Within PET-OMAD, harmonic, on a structure that the potential relaxed and DFT didn't, covellite CuS (space group P63/mmc) (remark: without LO-TO splitting) is found to have a maximum zone-center phonon frequency (no LO-TO splitting) of 444 cm^-1. Experimentally, CuS (P63/mmc) has a highest zone-centre phonon of 475 cm⁻¹ (film, Raman spectroscopy).

Within r2SCAN+rVV10, α-BeO (remark: without LO-TO splitting) is found to have a maximum zone-center phonon frequency (no LO-TO splitting) of 900 cm^-1. In the lab, it shows a highest zone-centre phonon of 1097 cm⁻¹ (bromellite, Raman).

Within rev-vdW-DF2, Ti₄AlN₃ (space group #194) (remark: without LO-TO splitting) is found to have a maximum zone-center phonon frequency (no LO-TO splitting) of 611 cm^-1. As measured, it has a highest zone-centre phonon of 592 cm⁻¹ (300 K, Raman scattering).

B1 SrO was studied in optB88-vdW (remark: without LO-TO splitting), where its maximum zone-center phonon frequency (no LO-TO splitting) equals 213 cm^-1. As measured, it has a highest zone-centre phonon of 224.2 cm⁻¹ (TO mode).